Computed values

* rhombohedral Cd2 Co1 Mg1 O4 (space group R3m): DFT (LDA) (remark: not the ground state) net moment 0.39 μB/atom
* monoclinic Pb3 S4 Zn1 (space group C2/m): DFT-PBEsol energy of formation -0.51 eV/atom
* monoclinic Al2 P1 Sb1 (space group C2/m), with the lattice vectors of Ga2PSb: DFT-r2SCAN density of states within about 0.2 eV of the Fermi level 0.343 states/eV per atom, mean Fermi velocity 9.037 10⁵ m/s
* trigonal C3 Nb1 Ti2 W3 (space group P3m1): PET-MAD-S 1.6 (machine-learned potential) shear modulus (Hill average) 93.47 GPa, Young's modulus (Hill average) 247.4 GPa, elastic constant C11 395.9 GPa, elastic constant C12 127.7 GPa, elastic constant C13 162.0 GPa, elastic constant C33 409.8 GPa
* L12 CrNi3, uniaxial [001] strain of +2%, laterally clamped: DFT-PBEsol (remark: without LO-TO splitting) top optical phonon 277 cm-1
* hcp Ru, uniaxial [1-100] strain of +2%: DFT-r2SCAN density of states within about 0.2 eV of the Fermi level 0.784 states/eV per atom, mean Fermi velocity 6.665 10⁵ m/s, energy relative to the unstrained cell 8.345 meV/atom, uniaxial stress, positive in tension 9.800 GPa
* orthorhombic Ta1 Zr2 (space group Cmmm), with the lattice vectors of TaNb2: v2-sregTM density of states within about 0.2 eV of the Fermi level 1.503 states/eV per atom
* monoclinic Ca1 Mg1 O6 W1 Y1 (space group Cm): SevenNet-0 (machine-learned potential) shear modulus (Hill average) 52.03 GPa, Young's modulus (Hill average) 138.7 GPa, Poisson's ratio (Hill average) 0.332, longitudinal speed of sound in a polycrystal 6.128 km/s, transverse speed of sound in a polycrystal 3.070 km/s, elastic Debye temperature 435.7 K
* tetragonal Fe1 Ni1 Pt2 (space group P4/mmm): TM net moment 1.21 μB/atom
* monoclinic Ge2 S1 Se1 Sn2 Te2 (space group Pm): rVV10 lowest optical phonon at the zone centre (negative if imaginary) 21.33 cm⁻¹
* WPd4 (space group I4/m): DFT-HSE06 calculated band gap 0.00 eV
* ferroelectric NaNO2: DFT-r2SCAN calculated band gap 2.79 eV; vs observed: optical gap = 3.22 eV (77 K, optical absorption onset)
* rhombohedral Hg1 Mg1 O2 (space group R-3m): DFT (LDA) elastic constant C44 -13.38 GPa
* tetragonal Al1 Hf1 In1 Sc1 (space group I4/mmm): PET-OMat-S (machine-learned potential) energy of formation -0.31 eV/atom
* tetragonal Ti1 V1 Zn4 (space group P4/mmm): DFT-PBEsol density of states within about 0.2 eV of the Fermi level 0.616 states/eV per atom, shear modulus (Hill average) 61.16 GPa, Young's modulus (Hill average) 158.0 GPa, elastic constant C11 190.1 GPa, elastic constant C12 81.99 GPa, elastic constant C13 108.7 GPa
* hexagonal Hf1 N1 (space group P-62m): TPSS (remark: doubtful: it includes the strain energy of another functional's geometry) energy of formation -1.56 eV/atom; vs observed: Hf1 N1 (Fm-3m): formation enthalpy = -374 kJ/mol, or -1.94 eV/atom (298 K)
* tetragonal Fe2 Ge2 La1 (space group I4/mmm), uniaxial [100] strain of +1.6%: HSEsol density of states within about 0.2 eV of the Fermi level 0.307 states/eV per atom, energy relative to the unstrained cell 2.852 meV/atom, uniaxial stress, positive in tension 3.650 GPa
* trigonal C1 N1 Si2 Zr4 (space group P-3m1), with the lattice vectors of Ti4Si2CN: PET-OMat-S (machine-learned potential) (remark: without LO-TO splitting) top optical phonon 723 cm-1
* monoclinic Ga1 O8 V3 (space group Cm), uniaxial [010] strain of -1.2%: r2SCAN+D3(BJ) volume 11.1 Å³/atom
* akimotoite (MgSiO3) (space group R-3), -1.5% uniaxial strain along [1-100]: DFT-r2SCAN (remark: without LO-TO splitting) top optical phonon 807 cm-1; vs observed: unstrained MgSiO3 (R-3): highest zone-centre phonon = 802 cm⁻¹ (powder, 293 K, Raman spectroscopy)
* orthorhombic Ba1 Be1 Ca1 Sb2 (space group Cmc21), at 2 GPa: DFT-r2SCAN (remark: without LO-TO splitting) top optical phonon 377 cm-1
* ScZrIn (space group I4mm): DFT-r2SCAN lattice constant a 3.358 Å, lattice constant c 12.18 Å, density 6.068 g/cm³, mean distance to the nearest neighbour 3.109 Å
* tetragonal Be1 Ge2 Mg1 P4 (space group I-4): DFT (LDA) mean electron mass 0.42 m_e
* Ta2ZnGa3 (space group R-3m): DFT-r2SCAN density of states within about 0.2 eV of the Fermi level 0.218 states/eV per atom, Drude plasma energy (mean over directions) 4.357 eV, Drude plasma energy (in the basal plane) 4.437 eV, Drude plasma energy (along c) 4.192 eV, resistivity times mean free path, ρλ (mean over directions) 20.30 10⁻¹⁶ Ω m², resistivity times mean free path, ρλ (in the basal plane) 19.81 10⁻¹⁶ Ω m²
* chalcopyrite GaAlN2: DFT-r2SCAN (remark: without LO-TO splitting) top optical phonon 730 cm-1
* rhombohedral In4 Pt3 (space group R-3m), with the lattice vectors of Rh3In4: rev-vdW-DF2 density of states within about 0.2 eV of the Fermi level 0.359 states/eV per atom
* Nb2B (space group R3m), on the lattice of Zr2B: DFT-r2SCAN (remark: without LO-TO splitting) top optical phonon 608 cm-1
* Ga7As2Sb5 (space group R3m): PET-OMAD-S+D3(BJ) (machine-learned potential) shear modulus (Hill average) 28.82 GPa, Young's modulus (Hill average) 73.69 GPa, elastic constant C11 98.76 GPa, elastic constant C12 35.33 GPa, elastic constant C13 29.83 GPa, elastic constant C33 111.3 GPa
* trigonal Cd3 Mg3 S4 Se2 (space group P3m1): DFT-PBEsol elastic constant C13 40.72 GPa, elastic constant C33 84.43 GPa, elastic constant C44 14.26 GPa, Poisson's ratio (Hill average) 0.367, longitudinal speed of sound in a polycrystal 4.461 km/s, transverse speed of sound in a polycrystal 2.047 km/s
* Al2Se3 (space group R-3m): r2SCAN+rVV10 calculated band gap 0.71 eV; vs observed: Al2Se3 (α): band gap = 3.1 eV
* VNiSi (space group Imma): DFT-r2SCAN density 6.571 g/cm³, mean distance to the nearest neighbour 2.410 Å, lattice constant a 4.589 Å, lattice constant b 4.749 Å, lattice constant c 6.388 Å, mean distance from the V site to its 16 nearest neighbours 2.739 Å
* HgZn3S3Te (space group R3m), +0.8% uniaxial strain along [1-100]: r2SCANh+SOC (remark: doubtful: the k-points may have missed a band edge, or a crossing of bands) calculated smallest direct gap 0.252 eV